According to HSE, Cu1 Ga1 Se4 Si1 (space group I-4, tetragonal) has a theoretical band gap of 2.7 eV.
At the r²SCAN level, Co3 Ge2 In2 (space group Immm, orthorhombic) shows an average volume per atom of 15 Å³ per atom.
At the r²SCAN level, RhPt5 (space group P4/mmm) shows a volumetric mass density of 19.79 g/cm3, a formation energy ΔE_cp relative to the most competing phases of 3 meV atom⁻¹, an E_coh of 5.65 eV/atom and an electronic DOS g(E_F) of 1.47 per eV per atom.
At the r²SCAN level, orthorhombic calcium zirconate (space group Pnma, orthorhombic) shows a volumetric mass density of 4.62 g/cm3, a formation energy ΔE_cp relative to the most competing phases of -20 meV atom⁻¹ and an E_coh of 6.84 eV/atom. Experimentally, CaZrO3 (Pnma) has a density of 4.621 g/cm³ (perovskite type, X-ray cell volume).
At the r²SCAN level, the Cu3 O12 Ru4(411) surface (space group Im-3, cubic) shows a surface formation energy of 1.6 J m⁻².
At the r²SCAN level, Ge1 Ir3 (space group I4/mcm, tetragonal) shows a compression modulus of 303 GPa.
At the HSE level, Ca1 La2 Te4 (space group I-42d, tetragonal) shows a theoretical minimum vertical gap between the valence and conduction bands of 1.86 eV, a volumetric mass density of 6.11 g/cm3 and a formation energy ΔE_cp relative to the most competing phases of 23 meV atom⁻¹.
According to r²SCAN, cubic K2LiAlF6 has a formation energy per atom of -3.5 eV/atom.
According to r²SCAN+rVV10, Ba1 Ga2 Se2 Te2 (space group Cccm, orthorhombic) has a formation energy per atom of -1.1 eV/atom.
At the HSE level, Tl2HgSiTe4 (space group I-42m) shows a theoretical minimum vertical gap between the valence and conduction bands of 1.03 eV.
According to G0W0 from r²SCAN, Li2NiO2 (space group P-3m1) (start: r²SCAN) has a r2SCAN+G0W0 band gap of 5.34 eV, a smallest direct QP gap between same-spin bands from single-shot GW on r2SCAN of 5.41 eV, an exchange splitting of the conduction band minimum from G0W0 on top of r2SCAN of 0.00 eV and an energy separation between the spin-up and spin-down valence band maxima in single-shot GW starting from r2SCAN of 0.00 eV.
According to r²SCAN, C3 Nb1 Ti2 (space group Immm, orthorhombic) has a volumetric mass density of 5.91 g/cm3, a formation energy ΔE_cp relative to the most competing phases of -4 meV atom⁻¹, an E_coh of 7.34 eV/atom and an electronic DOS g(E_F) of 0.27 per eV per atom.
At the r²SCAN level, the (211) surface of Co2TaGa (space group Fm-3m) shows a WF of 4.0 eV.
At the r²SCAN+rVV10 level, Ag1 Bi1 Mg1 (space group F-43m, cubic) shows a formation energy per atom of -0.1 eV/atom.
According to HSE, hexagonal cadmium telluride has a theoretical minimum vertical gap between the valence and conduction bands of 1.55 eV. As measured, CdTe (P63mc) has a band gap of 1.47 eV (film, UV-Vis absorption).
According to r²SCAN, LaCo9Si4 (space group I4/mcm) has an average volume per atom of 12 Å³ per atom.
At the r²SCAN level, the CaFe2O4-type strontium indate(410) surface shows a surface formation energy of 1.3 J m⁻².
According to an optimally tuned hybrid (PBE-based, with a spin-orbit correction), Al3 Ga1 N4 (space group Pm, monoclinic) has a theoretical energy difference ΔE_g between the smallest direct and fundamental band gaps using the optimally tuned (OT) hybrid of 0.00 eV.
At the r²SCAN level, P1 S4 Sc5 (space group Immm, orthorhombic) shows a compression modulus of 105 GPa.
According to r²SCAN+rVV10, ZrTeSe (space group P3m1) has an average volume per atom of 28 Å³ per atom.
At the r²SCAN+U level, Cs1 F6 In1 Ni1 (space group Imma, orthorhombic) shows a shear modulus G of 27 GPa and a Young's modulus E of 69 GPa.
According to r²SCAN, LuThSe2 (space group R-3m) has a compression modulus of 91 GPa.
At the r²SCAN level, Be15 Ni2 Zr2 (space group R-3m, rhombohedral) shows a formation energy per atom of -0.3 eV/atom.
According to r²SCAN+U, Co3 F4 O2 (space group P21/c, monoclinic) has an average volume per atom of 11 Å³ per atom.
According to r²SCAN, the Al1 Co1 Si1(010) surface (space group Pnma, orthorhombic) (non-spin-polarized) has a surface formation energy of 1.8 J m⁻².
At the r²SCAN level, rock-salt SrTe (space group Fm-3m) shows a compression modulus of 35 GPa. Measurements on it find a bulk modulus of 40 GPa.
At the r²SCAN level, Fe1 Pt2 (space group I4/mmm, tetragonal) shows a theoretical band gap after filling with nitrogen of 0.00 eV.
At the r²SCAN level, N3 Sc2 Zr1 (space group P-3m1, trigonal) shows a compression modulus of 229 GPa.
At the diffusion Monte Carlo on cohesion (with LDA's fixed nodes) level, calcium hexafluorophosphate (space group P-4m2, tetragonal) shows a DMC cohesive energy of 4.38 eV/atom.
According to r²SCAN, cubic zirconium nitride (species: N2) has a N2 release energy of 7.34 eV per molecule and a first-stage gravimetric N2 release capacity of 6.7 %.
According to r²SCAN, Cl1 H2 I1 Sr2 (space group P4mm, tetragonal) has a shear modulus G of 19 GPa and a Young's modulus E of 46 GPa.
At the r²SCAN+rVV10 level, double perovskite NaCa2IO6 shows an average volume per atom of 12 Å³ per atom.